First-principles data

crystal; space group; system; theory; remark; result; observed
ordered Zn0.5Hg0.5Se0.5Te0.5; P3m1, trigonal; -; GGA-PBEsol; -; minimum optical phonon frequency ω_min at the Γ point (imaginary modes negative) 28.72 cm⁻¹; -
ScGaZnO4; R3m, rhombohedral; on the lattice of InGaZnO4; GGA-PBEsol; -; "nearest-neighbor distance averaged over all atoms 1.990 Å; average distance from the Sc site to its 6 nearest neighbors 2.162 Å"; -
magnesium sulfide; F-43m, cubic; -; PET-OMat-S (machine-learned potential); without LO-TO splitting; highest phonon wavenumber at q = 0 (without LO–TO splitting) 322 cm⁻¹; MgS (Fm-3m): highest zone-centre phonon = 240 cm⁻¹ (infrared spectroscopy)
Cu2CdSiSe4; I-4, tetragonal; +2.4% biaxial strain in the (001) plane, other dimensions held; GGA-PBEsol; doubtful: the gap is so narrow that the bands may be inverted; CBM effective mass 0.05 m_0; -